When CeNi2Al3 (space group P6/mmm) is calculated with r2SCAN+D3, the a is 5.233 Å and the lattice parameter c is 4.005 Å. Experimentally, it has a = 5.329, c = 4.052 Å (polycrystal, powder X-ray diffraction).

When BaSm2CuO5 (space group Pnma) is calculated with DFT (PBE) (remark: in its own antiferromagnetic order; 4f moments left out), the net magnetic moment μ is 0.0 Bohr magnetons per atom.

We ran revPBE+D3 on Zn3P2S8 (space group P-4n2) and found that its a is 7.612 Å and its lattice parameter c is 9.062 Å. Measurements on Zn3P2S8 (P-4n2) find a = 7.823, c = 9.053 Å (diffraction).

When CsDyZnTe3 (space group Cmcm) is calculated with HSE06, corrected for spin-orbit coupling (remark: 4f levels left out), the calculated smallest direct gap is 1.91 eV. In experiments on it, the band gap is 2.12 eV (approximate value).

When strontium magnesium fluoride (space group P21) is calculated with HSEsol, the calculated smallest direct gap is 9.09 eV.

We ran optB88-vdW on Na2CdSnS4 (space group C2) and found that its formation enthalpy is -0.9 eV atom⁻¹.

We ran BLYP on strontium tetraborate (space group Pmn21) and found that its formation enthalpy is -2.7 eV atom⁻¹. In experiments on it, the formation enthalpy is -3332.6 kJ/mol (orthorhombic, 298 K).

We ran LAK on rocksalt rubidium iodide (remark: without LO-TO splitting) and found that its top zone-centre optical mode is 82 1/cm. In experiments on RbI (Fm-3m), the highest zone-centre phonon is 76 cm⁻¹ (film, far-infrared transmission).

We ran DFT (PBEsol) on nickel sulfate (space group Cmcm) and found that its calculated smallest direct gap is 1.09 eV.

We ran PBE+D3 on NaInTe2 (space group I4/mcm) and found that its V/N is 30 Å³/atom. Measurements on NaInTe2 (I4/mcm) find a volume of 31.53 Å³/atom (diffraction).

When lanthanum zirconate (space group Fd-3m) is calculated with DFT (PBE), the formation enthalpy is -3.5 eV atom⁻¹. Measurements on it find a formation enthalpy of -4102 kJ/mol (powder, 298 K, high-temperature oxide melt drop solution calorimetry).

When indium monotelluride-II is calculated with DFT (r2SCAN) (remark: without LO-TO splitting), the top zone-centre optical mode is 82 1/cm.